- orthorhombic BaCoSO [Cmcm], +2.25% strain applied along the [010] axis: WC density of states within about 0.2 eV of the Fermi energy 0.628 states/eV per atom, spin polarisation near the Fermi level -56.78 %, largest on-site spin moment 2.280 μB [measured: unstrained BaCoSO (orthorhombic, BaZnSO type, Cmcm): ordered moment 2.75 μB (for Co, neutron powder diffraction)]
- cubic BaZrO3 [Pm-3m], +1% uniaxial strain along [111]: GGA-PBEsol calculated band gap 3.1 eV [measured: BaZrO3 (Pm-3m): optical gap 4.76 eV (assuming an indirect gap, at an unstated temperature, from a Tauc plot of transmission, on a single crystal)]
- monoclinic HfZrPdP [P21/m]: GGA-PBEsol density of states within about 0.2 eV of the Fermi energy 0.681 states/eV per atom
- hexagonal ordered W0.5Mo0.5N [P-6m2], under biaxial strain of +2% in the (0001) plane: PET-MAD-S 1.6 (machine-learned potential) (remark: without LO-TO splitting) top zone-centre optical mode 516 1/cm
- TiWO5 [Pmn21], +0.75% shear strain between [010] and [100]: GGA-PBE strain energy 0.128 meV per atom, shear component of the stress tensor 0.407 GPa
- cubic ordered Si0.625Ge0.375 [P-43m], under biaxial strain of -1.2% in the (111) plane: GGA-PBE electron effective mass 0.32 m₀
- rhombohedral Mg4Zn3O7 [R3m]: rigid-ion Morse (force field) volume per atom 9 Å^3/atom
- ZnSnBr6, two-dimensional crystal, using the ZnGeBr6 cell parameters: GGA-PBEsol IP 6.9 eV
- Mg7S6Se [Imm2]: LDA volume per atom 23 Å^3/atom
- rhombohedral BiFe2AlO6 [R3]: GGA-PBE hole effective mass mh* harmonically averaged over directions 1.495 m₀, largest on-site spin moment 3.530 μB
- tetragonal Sr3HfTiO7 [I4mm], -1.2% strain applied along the [100] axis: GGA-PBEsol c 20.51 Å, volumetric mass density 6.129 g cm⁻³, mean nearest-neighbour (NN) spacing 2.119 Å, shortest bond length from Ti to its first coordination sphere 1.924 Å, d_max from Ti to its first coordination shell 2.007 Å, average strain perpendicular to the loading direction 0.242 %
- monoclinic ordered NiSi0.25Ge0.75 [Pm], under biaxial strain of +1% in the (001) plane: GGA-PBE calculated band gap 0.0 eV
- gallium(II) telluride, two-dimensional crystal, -0.5% in-plane biaxial strain: LDA calculated band gap 1.5 eV
- WMo3Se4Te4 [Pm]: rev-vdW-DF2 calculated minimum vertical band gap 0.911 eV
- beta-tin(II) selenide [Cmcm], under biaxial strain of +1.5% in the (010) plane: LAK calculated band gap 0.9 eV [measured: unstrained SnSe (orthorhombic distorted rocksalt): band gap 0.9 eV]
- MgCdSe2 [P3m1]: GGA-PBE volumetric mass density 4.314 g cm⁻³, mean nearest-neighbour (NN) spacing 2.622 Å, unit-cell parameter a 4.321 Å, c 7.013 Å, average distance from the Mg site to its 4 nearest neighbors 2.610 Å
- cubic boron nitride [F-43m]: GW (G0W0 from PBE) calculated band gap 6.0 eV [measured: band gap 6.4 eV (zincblende, 300 K)]
- Li3AlAs2Mo2O14 [P-1]: AM05 calculated band gap 2.7 eV
- tetragonal ordered Ge0.25Si0.75 [P-4m2]: GFN1-xTB (tight binding) volume per atom 23 Å^3/atom
- PbLaSn2O6 [R32]: GGA-PBE density of states within about 0.2 eV of the Fermi energy 0.137 states/eV per atom
- tetragonal In2NAs [P-4m2]: GGA-PBEsol incompressibility 83 GPa
- hexagonal PdCo3 [P-6m2]: MACE-MPA-0 (machine-learned potential) lowest zone-center optical phonon frequency (negative if imaginary) 93.28 1/cm
- TaW [P2/m]: revPBE density of states within about 0.2 eV of the Fermi energy 0.773 states/eV per atom
- Sn2ZrSe6, two-dimensional crystal: HSE06@PBE calculated band gap 1.2 eV
- monoclinic FeTi2S2Se2 [C2/m], external pressure of 20 GPa: GGA-PBEsol calculated band gap 0.0 eV
- orthorhombic ordered In0.5Al0.5P0.5Sb0.5 [Pmm2], +2.25% strain applied along the [100] axis: HSE06@PBE calculated minimum vertical band gap 0.990 eV
- tetragonal BaSr2Nb3O9 [P4/mmm], under biaxial strain of -2.25% in the (001) plane: rev-vdW-DF2 volume per atom 13 Å^3/atom
- tetragonal ordered Sr0.5Ca0.5RuO3 [I-42m]: GGA-PBE volume per atom 12 Å^3/atom
- orthorhombic PtNiCu2Al4 [Pmmm], under biaxial strain of -3% in the (001) plane: GGA-PBE unit-cell parameter a 2.914 Å, lattice parameter b 5.749 Å, c 6.339 Å, volumetric mass density 7.645 g cm⁻³, mean nearest-neighbour (NN) spacing 2.560 Å, shortest bond length from Al to its first coordination sphere 2.531 Å
- tetragonal Sc2BN3 [P4/mmm]: GGA-PBEsol volume per atom 10 Å^3/atom
- monoclinic Ta2MoGeSi5 [Cm]: GGA-PBEsol volumetric mass density 8.661 g cm⁻³, mean nearest-neighbour (NN) spacing 2.642 Å, unit-cell parameter a 8.715 Å, lattice parameter b 3.253 Å, c 9.779 Å, lattice parameter β (conventional cell) 111.9 °
- L10 AuCu [P4/mmm], under biaxial strain of +1% in the (001) plane: revPBE+D3(BJ) calculated band gap 0.0 eV